DFT results

crystal & symmetry & system & measured & method & computed energy band gap [eV] \\
\hline
monoclinic TaV$_2$AsS$_6$ & Cm, #8 & two-dimensional (2D) nanosheet, thickness of 2 layers & - & rev-vdW-DF2 & 0.0 \\
monoclinic TiHf$_2$GeO$_8$ & P2, #3 & - & - & HSE06 & 4.7 \\
wurtzite magnesium oxide & - & - & MgO (Fm-3m): band gap = 7.8 eV (direct) & HSE06 & 5.1 \\
orthorhombic InFeCoZr$_2$ & Cmmm, #65 & - & - & PBEsol & 0.0 \\
In3Ga2As5 & Imm2 & - & - & WC & 0.0 \\
rhombohedral aluminium fluoride & R$\bar{3}$m, #166 & - & AlF3 (R-3c): band gap = 11.0 eV (approximate value) & HSE06@PBE & 10.0 \\
tetragonal GaIn$_2$P$_3$ & I$\bar{4}$m2, #119 & (100) surface plane, film 10.1 angstroms in thickness & - & HSE06@PBE & 1.6 \\
monoclinic Li$_4$GeSiS$_6$ & Cm, #8 & (010) surface plane, film 11.8 angstroms in thickness & - & HSEsol & 3.5 \\
CdTe & - & (110) film, about 14 Å thick, with Se for the outermost Te & - & HSE06@PBE & 1.7 \\
tetragonal SnMg$_2$SiN$_4$ & I$\bar{4}$, #82 & (100) surface plane, film 4.7 angstroms in thickness & - & PBE+D3 & 0.9 \\
alpha-bismuth & - & (10$\bar{1}$1) surface plane, film 15.1 angstroms in thickness & bulk Bi (R-3m): smallest direct gap = 0.01 eV (0 K, L-point gap of a semimetal, indirect band overlap) & PBEsol & 0.0 \\
monoclinic WTeS & C2/m, #12 & - & - & HSE06@PBE & 1.1 \\
orthorhombic Zn$_2$MgO$_3$ & Ama2, #40 & - & Zn2MgO3 (alloy, P63mc): band gap = 3.99 eV (film, optical transmission) & HSE06@PBE & 3.2 \\
TaSiC$_2$ & - & (11$\bar{2}$0) thin film, ca. 10 Å thick, in the ordered crystal's own setting, outermost Ta sites occupied by Hf & - & revPBE & 0.0 \\
In$_2$Cd & - & (001) thin film, slab thickness ca. 8 Å, Miller indices {111} referred to the underlying cubic lattice & - & LDA (VWN)+SOC & 0.0 \\
rhombohedral Sb$_2$SeTe$_2$ & R3m, #160 & two-dimensional (2D) nanosheet, 1L & bulk Sb2SeTe2 (R-3m): band gap = 0.34 eV (296 K, optical transmission) & HSE06@PBE & 1.2 \\
triclinic NbTaTeSe$_7$ & P1, #1 & - & - & r²SCAN & 0.0 \\
AlPO4 & I-4 & (100) surface, 10.1 Å film & bulk AlPO4 (phase not stated): optical gap = 8.1 eV & HSE06@PBE & 5.8 \\
orthorhombic Sn$_2$SiGe & Imm2, #44 & (110) surface plane, H-capped slab of thickness 12.4 Å & - & PBE & 0.6 \\
ReWS4 & Pm & sheet, 1 layer & - & MS2 & 0.0 \\
B2 PdAl & Pm-3m & (110) surface, 12.9 Å film & - & PBE & 0.0 \\
zinc-blende ZnS & F-43m & - & band gap = 3.54 eV (zincblende, 300 K, direct) & PBEsol & 2.1 \\
fluorite cadmium fluoride & - & (110) surface plane, film 5.6 angstroms in thickness & bulk CdF2 (Fm-3m): band gap = 8.0 eV (approximate) & HSE06@PBE & 5.0 \\
trigonal AlGaNP & P3m1, #156 & (11$\bar{2}$0) surface plane, film 7.0 angstroms in thickness & - & HSE06 & 2.0 \\
rhombohedral InBP$_2$ & R3m, #160 & (11$\bar{2}$0) surface plane, film 3.7 angstroms in thickness & - & rev-vdW-DF2 & 1.2 \\
monoclinic GeSiCSn & Cm, #8 & - & - & MS2 & 0.0 \\
ZrTiTe2P & - & sheet & - & PBE & 0.0 \\
orthorhombic silver sulphide & Cmcm, #63 & (010) surface plane, film 14.8 angstroms in thickness & bulk Ag2S (P21/c): band gap = 1.14 eV & HSE06@PBE & 2.2 \\
hexagonal sodium bismuthide & P6$_3$/mmc, #194 & (0001) surface plane, film 19.2 angstroms in thickness & Na3Bi (P63/mmc): band gap = 0.3 eV (film, 2 layers, 5 K, scanning tunnelling spectroscopy) & PBEsol & 0.0 \\
tetragonal Al$_3$Ru$_2$ & I4/mmm, #139 & (001) surface plane, film 7.1 angstroms in thickness & - & optB86b-vdW & 0.0 \\
monoclinic yttrium scandate & P2$_1$/m, #11 & (010) surface plane, film 3.7 angstroms in thickness & YScO3 (amorphous): band gap = 6.0 eV (film) & WC & 3.7 \\
LiNbO3-type LiOsO3 & R3c & - & - & PBEsol & 0.0 \\